Simulation summary

## tetragonal Mn3Ni4Be2Tl [#139]
r2SCAN+rVV10 results
atomic volume: 12.7 Å³/atom

## monoclinic RbCoCrF6 [#12]
r2SCAN+U results
atomic volume: 15.2 Å³/atom

## trigonal Ba3CaSe4 [#156]
DFT-r2SCAN results
atomic volume: 35.3 Å³/atom

## orthorhombic BaCrHO2 [#63]
DFT-PBE results
atomic volume: 12.9 Å³/atom

## Ba2Au [R-3m]
DFT-r2SCAN results
atomic volume: 50.2 Å³/atom

## rhombohedral LiMgCl3 [#148]
r2SCAN0 results
atomic volume: 19.9 Å³/atom

## rhombohedral MnTe6O13 [#148]
r2SCAN+U results
atomic volume: 14.8 Å³/atom
observed: volume 14.57 Å³/atom (298 K, diffraction)

## triclinic Y8Ge3I8 [#2]
r2SCAN+rVV10 results
atomic volume: 33.2 Å³/atom

## tetragonal KNaCaSn [#129]
r2SCANh results
atomic volume: 31.3 Å³/atom

## RbTeF5 [Cmcm]
DFT-r2SCAN results
atomic volume: 19.5 Å³/atom
observed: RbTeF5 (Pnma): volume 18.03 Å³/atom (diffraction)

## monoclinic dilithium metasilicate (Li2SiO3) [#12]
DFT-HSE06 results
atomic volume: 7.5 Å³/atom
observed: Li2SiO3 (Cmc21): volume 9.83 Å³/atom (298 K, diffraction)

## rhombohedral Ag2PdBr6 [#148]
r2SCAN+rVV10 results
atomic volume: 25.6 Å³/atom

## rhombohedral chromic arsenite (CrAsO3) [#148]
r2SCAN+rVV10 results
atomic volume: 12.9 Å³/atom

## Li3Sr3Fe4N6 [P1]
DFT-PBE results
atomic volume: 15.0 Å³/atom

## tetragonal UNi2P2 [#139]
DFT-r2SCAN results
atomic volume: 14.3 Å³/atom

## orthorhombic BaAlNpN3 [#63]
DFT-r2SCAN results
atomic volume: 17.3 Å³/atom

## cubic Ba6Bi2AsN [#225]
r2SCAN+rVV10 results
atomic volume: 39.3 Å³/atom

## hexagonal Y2NbBe4S [#187]
DFT-r2SCAN results
atomic volume: 16.0 Å³/atom

## rhombohedral Ba2BiNbO6 [#148]
DFT-PBE results
atomic volume: 16.1 Å³/atom

## rhombohedral Ta3Nb4B2C6 [#166]
DFT-r2SCAN results
atomic volume: 10.8 Å³/atom

## cubic Ti3Fe9Si4 [#221]
DFT-PBE results
atomic volume: 11.3 Å³/atom

## triclinic Cs34Sr7S24 [#1]
DFT-r2SCAN results
atomic volume: 41.9 Å³/atom

## YPtAs [P63/mmc]
DFT-PBE results
atomic volume: 20.6 Å³/atom

## orthorhombic PbV3O6(PO4) [#33]
DFT-HSE06 results
atomic volume: 14.7 Å³/atom